Computed values

Task: estimate the DFT (PBE) result for BaPt2S3 (P41212) (-1.6% biaxial strain parallel to (001)).
Answer: atomic volume 24 A^3/atom
Measurements on unstrained BaPt2S3 (P41212) find a volume of 23.55 Å³/atom (diffraction).

Task: estimate the rVV10 result for Mo2S3Se (P3m1).
Answer: atomic volume 19 A^3/atom

Q: What does PET-OMat-S (machine-learned potential) give for Co2NiCu2 (P3m1) (ε_[0001] = +0.75%, uniaxial)?
A: The atomic volume is 11 A^3/atom.

Q: What does DFT-LDA give for alpha-LiFeO2-type lithium indium oxide (under an applied pressure of 20 GPa)?
A: The atomic volume is 9 A^3/atom.

Task: estimate the DFT (PBEsol) result for Cu3SbS4 (I-43m).
Answer: atomic volume 17 A^3/atom
Experiment gives Cu3SbS4 (I-42m) a volume of 19.49 Å³/atom (diffraction).

Q: What does optB88-vdW give for SnSi3 (R3m)?
A: The atomic volume is 24 A^3/atom.

Q: What does r2SCAN meta-GGA give for rock-salt germanium selenide (Fm-3m) (under an applied pressure of 0.5 GPa)?
A: The atomic volume is 22 A^3/atom.
In experiments on GeSe (Pnma) at ambient pressure, the volume is 22.91 Å³/atom (diffraction).

Q: What does PBE+D3(BJ) give for ZrSnS4 (P3m1)?
A: The atomic volume is 22 A^3/atom.

Q: What does MS2 give for Ru2Cu (Fm-3m)?
A: The atomic volume is 15 A^3/atom.

Task: estimate the DFT (PBEsol) result for Pt3PdSi4 (Pm).
Answer: atomic volume 15 A^3/atom

Task: estimate the PET-MAD-S 1.6 (machine-learned potential) result for Cd3HgZn2S6 (P3m1).
Answer: atomic volume 24 A^3/atom

Task: estimate the MACE-MPA-0 (machine-learned potential) result for HfTa2CN2 (P-3m1).
Answer: atomic volume 11 A^3/atom

Q: What does DFT (PBE) give for AgInPCl (P-6m2) (under an applied pressure of 6 GPa)?
A: The atomic volume is 24 A^3/atom.

Task: estimate the CHGNet 0.3.0+D3(BJ) (machine-learned potential) result for Sr2HfTiO6 (P4/mmm).
Answer: atomic volume 13 A^3/atom

Q: What does MACE-MPA-0 (machine-learned potential) give for SiO2 (P1)?
A: The atomic volume is 18 A^3/atom.
Measurements on it find a volume of 14.74 Å³/atom (diffraction).

Task: estimate the DFT (PBEsol) result for NiCu2Zn (P4/mmm) (-0.8% biaxial strain parallel to (001)).
Answer: atomic volume 11 A^3/atom
Measurements on unstrained NiCu2Zn (P4/mmm) find a volume of 12.01 Å³/atom (diffraction).